First-principles data

gurimite (Ba3V2O8), uniaxial [1-100] strain of -1.5% | r2SCAN meta-GGA | theoretical minimum vertical band gap 4.362 eV; vs experiment: unstrained Ba3V2O8 (R-3m): optical gap = 3.57 eV (powder, diffuse reflectance edge)
V4InAlC2 (P-6m2, No. 187) | MACE-MPA-0 (machine-learned potential) | second-order elastic constant C44 88.93 GPa | Poisson's ratio νH in the Hill approximation 0.274 | longitudinal acoustic velocity (polycrystalline average) 7.077 km s⁻¹ | polycrystalline transverse sound velocity 3.950 km s⁻¹ | ΘD (elastic) 561.2 K
Rb2TaCl6 (Fm-3m, No. 225) | MACE-MPA-0 (machine-learned potential) | cell volume per atom 30.4 Å³/atom
SnSi2Ge3 (Cm, No. 8), +1% biaxial strain parallel to (001) | PET-OMAD-S (machine-learned potential) | strain energy 1.691 meV atom⁻¹ | average in-plane normal stress (+ tensile, − compressive) 1.134 GPa
In6Te3Se2S (P1) | DD-r2SCANH | theoretical E_gap 1.36 eV
Li2Ga2SeTe3 (C2) | DFT (PBEsol) | harmonic mean of the directional hole effective masses 0.341 mₑ | VRH shear modulus G 13.74 GPa | Hill-averaged Young's modulus 35.97 GPa | Poisson's ratio νH in the Hill approximation 0.309 | longitudinal acoustic velocity (polycrystalline average) 3.279 km s⁻¹
Ti2Ir3RhSn2 (C222, No. 21) | DFT (PBEsol) | E_f -0.65 eV atom⁻¹
NbPtCu (P-6m2) | DFT (PBEsol) | bulk modulus B0 232 GPa
TaNb3Se2 (P4mm, No. 99) | BEEF-vdW | cell volume per atom 19.8 Å³/atom
Rb2HgSe (Fm-3m, No. 225) | SevenNet-0 (machine-learned potential) | bulk modulus B0 17 GPa
Al (Im-3m, No. 229) | RPA@r2SCAN | total energy with respect to the face-centered cubic phase 112.4 meV atom⁻¹
Zn6S5Se (R3m) | DFT (PBEsol) (remark: without LO-TO splitting) | highest phonon wavenumber at q = 0 (without LO–TO splitting) 336 cm^-1
MgZr2Ti (P4/mmm, No. 123) | MACE-MPA-0 (machine-learned potential) | second-order elastic constant C44 63.67 GPa | Poisson's ratio νH in the Hill approximation 0.302 | longitudinal acoustic velocity (polycrystalline average) 4.988 km s⁻¹ | polycrystalline transverse sound velocity 2.658 km s⁻¹ | ΘD (elastic) 317.9 K
Ca2YGa3 (P4/mmm, No. 123) | PET-MAD-S 1.6 (machine-learned potential) | VRH shear modulus G 30.72 GPa | Hill-averaged Young's modulus 74.41 GPa | second-order elastic constant C11 64.31 GPa | second-order elastic constant C12 32.47 GPa | second-order elastic constant C13 31.46 GPa | second-order elastic constant C33 66.89 GPa
Cs3InP2 (Ibam, No. 72) | r2SCAN meta-GGA (remark: doubtful) | ε∞ (isotropic average) 6.225 | long-wavelength index of refraction (isotropic average) 2.495
PbTe2 (I4/mcm, No. 140), +6.75% shear, axes [110] and [001] | DFT (PBEsol) (remark: without LO-TO splitting) | highest phonon wavenumber at q = 0 (without LO–TO splitting) 167 cm^-1